Calculated properties

DFT (r2SCAN) gives α-MnAs (P63/mmc) an E_form of -0.4 eV atom⁻¹. As measured, it has a formation enthalpy of -57 kJ/mol, or -0.295 eV/atom (hexagonal, 298 K).
r²SCAN+U predicts that BaMgNiF6 (P-31c) has an E_form of -3.4 eV atom⁻¹.
r²SCAN+rVV10 gives α-PbSnF4 (P4/nmm) an E_form of -2.5 eV atom⁻¹.
DFT (r2SCAN) gives AgCO2 (P21/c) an E_form of -0.8 eV atom⁻¹. In experiments on it, the formation enthalpy is -669 kJ/mol for Ag2C2O4.
DFT (r2SCAN) gives Li2EuSiO4 (P3121) an E_form of -2.9 eV atom⁻¹.
r²SCAN+rVV10 gives CdCON2H4Cl2 (P-1) an E_form of -0.8 eV atom⁻¹.
DFT (r2SCAN) gives PbFCl-type CaHCl (P4/nmm) an E_form of -1.7 eV atom⁻¹. When it is measured, the formation enthalpy is -504.2 kJ/mol (at 298 K).
DFT (r2SCAN) predicts that Ho2Cu(SO4)2(TeO3)2 (P-1) has an E_form of -2.0 eV atom⁻¹.
r²SCAN+rVV10 predicts that Sn(BF4)2 (C2/m) has an E_form of -2.9 eV atom⁻¹.
DFT (r2SCAN) gives Sr2Zr7O16 (R-3) an E_form of -3.7 eV atom⁻¹.
DFT (r2SCAN) gives cubic perovskite CsYbF3 an E_form of -3.6 eV atom⁻¹.
r²SCAN+U gives MgVF4 (Cmmm) an E_form of -3.4 eV atom⁻¹.
DFT (r2SCAN) gives La2B8O15 (P2/c) an E_form of -2.9 eV atom⁻¹.
DFT (r2SCAN) predicts that Eu2BN2Br (R-3m) has an E_form of -1.6 eV atom⁻¹.
DFT (r2SCAN) predicts that AgCu2MnS4 (I-42m) has an E_form of -0.4 eV atom⁻¹.
DFT (r2SCAN) predicts that Ca2(Se2O5)(SeO3) (P-1) has an E_form of -1.8 eV atom⁻¹.
DFT (r2SCAN) gives SrWN3 (P1) an E_form of -0.8 eV atom⁻¹.
DFT (r2SCAN) predicts that cubic antiperovskite Mg3AsN has an E_form of -0.9 eV atom⁻¹.
r²SCAN+U gives Mg2FeRuO6 (R3) an E_form of -2.1 eV atom⁻¹.
DFT (r2SCAN) gives η-Fe2C an E_form of 0.2 eV atom⁻¹. Experimentally, Fe2C (phase not stated) has a formation enthalpy of 20.6 kJ/mol, or 0.0712 eV/atom (298 K).
r²SCAN+rVV10 gives InSbTe3 (P21/m) an E_form of -0.3 eV atom⁻¹.
r²SCAN+U+rVV10 gives WO3N2H4 (P3221) an E_form of -1.0 eV atom⁻¹.
DFT (r2SCAN) gives UPdAs2 (P4/nmm) an E_form of -0.8 eV atom⁻¹.
r²SCAN+U predicts that SrMn3(P2O7)2 (P21/c) has an E_form of -2.6 eV atom⁻¹.